Simulation summary

According to r2SCAN, nitrogen at the oxygen position (next to 2 Ge and 1 Si) in orthorhombic GeSiO4 in Cmmm, no. 65 (sublattice concentration 1/16) has a lattice constant a of 6.073 Å, a lattice constant b of 6.131 Å, a lattice constant c of 2.783 Å, a mean distance from the doped site to its 3 nearest neighbours of 1.861 Å and a change in volume per atom of 0.998 %.

According to RPBE, the (100) surface of WP2 in C2/m (7.4 Å film) has a density of states within about 0.2 eV of the Fermi level of 0.506 states/eV per atom.

According to PBE, copper at the ruthenium position in cubic RuCoAl2 in Fm-3m, no. 225 (sublattice concentration 1/8) has a density of states within about 0.4 eV of the Fermi level of 0.424 states/eV per atom.

At the MACE-MPA-0 (machine-learned potential) level, trigonal Al3Sb2As in P3m1, no. 156 shows a volume of 27.6 Å³ per atom.

At the PET-MAD-S 1.6 (machine-learned potential) level, cubic BaSr3S4 in Pm-3m, no. 221 shows a shear modulus (Hill average) of 33.02 GPa, a Young's modulus (Hill average) of 81.34 GPa, a highest zone-centre vibration of the computed cell of 229.5 cm⁻¹, an energy of mixing from SrS and BaS in the Fm-3m structure of 29.54 meV/atom, a Poisson's ratio (Hill average) of 0.232 and a longitudinal speed of sound in a polycrystal of 5.013 km/s.

At the PBEsol level, trigonal Ga4PN3 in P3m1, no. 156 shows a density of states within about 0.4 eV of the Fermi level of 0.062 states/eV per atom.

At the PBE level, orthorhombic In3PAs2 in Imm2, no. 44 shows a density of 5.099 g/cm³, a mean distance to the nearest neighbour of 2.617 Å, a lattice constant a of 4.321 Å, a lattice constant b of 12.96 Å, a lattice constant c of 6.106 Å and a mean distance from In to its 4 nearest neighbours of 2.646 Å.

At the PBEsol+D3(BJ) level, a neutral gallium vacancy defect in rhombohedral GaAlO3 in R32, no. 155 (40-atom supercell) shows a theoretical widest gap near the Fermi level of 3.688 eV and a theoretical gap between filled and empty levels of 0.000 eV. Experimentally, GaAlO3 (alloy, R-3c) has a band gap of 6.45 eV (film, XPS energy-loss onset).